crystal & space group & system & experimental value & theory & result \\
\hline
Cu$_{2}$GeSe$_{3}$ & Cc, monoclinic & - & a = 6.77, b = 11.862, c = 6.771 Å (single crystal, 293 K, single-crystal X-ray diffraction, on the paper's own axes); Cu2GeSe3 (tetragonal): density 5.57 g/cm³ (300 K) & DFT (r2SCAN) & a-axis lattice constant 6.787 angstrom; lattice constant b 11.82 angstrom; c-axis lattice parameter 6.829 angstrom; mass per unit volume 5.603 g/cm^3; mean nearest-neighbor separation 2.386 angstrom; angle β between the conventional lattice vectors a and c 109.2 ° \\
Hf4GaO8 & F-43m & - & - & HSE12 & atomic volume 15.0 Å³/atom \\
NpAsS & P4/nmm & - & - & hybrid DFT (HSE06) & electronic DOS in a window of about ±0.2 eV centered on the Fermi energy 0.243 states/eV per atom; spin polarization ratio near the Fermi energy 44.94 %; maximum local spin moment 3.485 μ_B \\
Mn$_{2}$In$_{3}$ & P4/m, tetragonal & same cell size and shape as Ti$_{2}$In$_{3}$ & - & HISS & net spin moment 1.71 μB per atom \\